First-principles data

Task: estimate the DFT (PBE) result for CuInTe2 (space group C2/m).
Answer: near-Fermi-level density of states (DOS, window half-width ≈ 0.2 eV) 0.659 states/eV per atom and mean magnitude of the group velocity on the Fermi surface 5.728 10⁵ m/s

Q: What does DFT (PBEsol) give for a S substitutional on O (site 1 of 2) in MnCr2O4 (space group I41md) (1 of 16 replaced)?
A: The unit-cell parameter a is 5.997 Å, the lattice constant c is 8.271 Å, the doped-site bond distance d_avg, averaged over the 4 nearest neighbours is 2.273 Å and the change in cell volume per atom is 2.798 %.

Q: What does HSE06@PBE give for the orthorhombic InS(001) surface (space group Pnnm) (3.9-Å-thick slab)?
A: The electron affinity (EA) is 3.83 eV.

Q: What does DFT (PBE) give for the GaAl2As2P(010) surface (space group Cm) (8.0-Å-thick slab)?
A: The surface energy σ is 0.71 J m⁻².

Q: What does PBE+D3(BJ) give for a sheet of LiO4I (space group I41/a) (1 layer)?
A: The average nearest-neighbor distance ⟨d_NN⟩ is 1.833 Å, the separation of the outermost nuclei along the surface normal is 2.020 Å and the unit-cell parameter a is 4.558 Å.

Task: estimate the r2SCAN meta-GGA result for CdZnV2O7 (space group C2).
Answer: theoretical electronic band gap 2.76 eV

Task: estimate the r²SCAN+D3(BJ) result for a sheet of GeSSe (space group P3m1) (2-layer).
Answer: cleavage energy 0.33 J m⁻²

Task: estimate the DFT (PBEsol) result for the (001) surface of zabuyelite (Li2CO3) (space group C2/c) (5.6 Å film).
Answer: electron affinity (EA) 0.98 eV

Q: What does DFT (PBEsol) give for ordered Sn0.5Ge0.5 (space group P63mc)?
A: The mean atomic volume is 28.5 A^3/atom.

Q: What does DFT (PBE) give for Na2Au3 (space group Immm)?
A: The unit-cell parameter a is 4.796 Å, the b-axis length is 5.542 Å, the lattice constant c is 8.715 Å, the calculated density is 9.132 g cm⁻³, the average nearest-neighbor distance ⟨d_NN⟩ is 2.857 Å and the shortest nearest-neighbor distance is 2.692 Å.

Task: estimate the DFT (PBEsol) result for the (001) surface of Ruddlesden-Popper Ba2SnO4 (space group I4/mmm) (19.9 Å film).
Answer: valence band maximum below the vacuum level 3.80 eV

Task: estimate the DFT-LDA result for the (11-20) surface of GaAlNP (space group P3m1) (3.5 Å film).
Answer: electron affinity (EA) 3.25 eV

Task: estimate the PBE+D3 result for the vacancy-ordered double perovskite Cs2SnCl6(111) surface (space group Fm-3m) (6.0-Å-thick slab).
Answer: theoretical electronic band gap 2.62 eV
In the lab, bulk Cs2SnCl6 (Fm-3m) shows an optical gap of 4.39 eV (powder, UV-vis absorption edge).

Task: estimate the DFT (PBEsol) result for Na3Ag3O2I2 (space group P-4m2).
Answer: unit-cell parameter a 4.635 Å and lattice constant c 8.991 Å

Q: What does MACE-MPA-0 (machine-learned potential) give for MgCdZnO3 (space group P3m1)?
A: The mean atomic volume is 13.8 A^3/atom.

Task: estimate the r2SCAN meta-GGA result for the YGe3(001) surface (space group Cmcm) (5.8-Å-thick slab).
Answer: E_vac − E_F 4.10 eV